DFT results

rhombohedral SrSiSb in No. 146, P = 0.5 GPa | PBEsol | volume: 28.7 Å³/atom
rhombohedral ordered K₀.₅Na₀.₅I in No. 166, -3% (0001) biaxial strain | GW (G0W0 from PBE) | theoretical band gap: 5.89 eV
monoclinic YSc₂InN₄ in No. 10, -0.5% [001] uniaxial strain | PBE (remark: doubtful) | static dielectric constant: 57.3
B2 RuAl in Pm-3m, +2.4% biaxial strain in the (001) plane | r2SCAN (remark: without LO-TO splitting) | highest zone-center phonon: 310 cm-1
monoclinic ordered Hf₀.₅Zr₀.₅Si₀.₇₅Ge₀.₂₅ in No. 6 | PBEsol | volume: 17.2 Å³/atom
monoclinic ordered Hf₀.₅Zr₀.₅Se₂ in No. 11, -3% [100] uniaxial strain | GW (G0W0 from PBE) | theoretical smallest direct gap: 1.448 eV
HfO2 in P42/nmc, +2% biaxial strain in the (001) plane | PBEsol (remark: without LO-TO splitting) | highest zone-center phonon: 649 cm-1 [experiment: unstrained HfO2 (P21/c): highest zone-centre phonon = 773 cm⁻¹ (Raman scattering)]
hexagonal Ga₃NSe₃ in No. 189 | vdW-DF-cx | hole mass (harmonic mean over directions): 1.644 m_e